Calculated properties

Hf4Zr3C3N4 [I4mm] | LDA (remark: doubtful: it includes the strain energy of another functional's geometry) | formation energy per atom -1.7 eV per atom
Al3NPAs [P3m1] | LDA | formation energy per atom -0.6 eV per atom
Bi4As [I4/mmm] | MACE-MPA-0 (machine-learned potential) (remark: doubtful: it relaxed to a cell whose proportions differ from the given one's by over 8%) | formation energy per atom 0.2 eV per atom
Hg2SSe [R-3m] | PBEsol | formation energy per atom -0.1 eV per atom
WSbF [P-6m2] | PW91 (remark: doubtful: it includes the strain energy of another functional's geometry) | formation energy per atom -0.1 eV per atom
PtFe2 [P-3m1] | PBE | formation energy per atom 0.0 eV per atom
Cd8S2Se3Te3 [Pm] | PBEsol | formation energy per atom -0.4 eV per atom
BN [F-43m] | LDA | formation energy per atom -1.6 eV per atom; vs lab value: formation enthalpy = -266.9 kJ/mol (powder, 298.15 K, fluorine bomb calorimetry)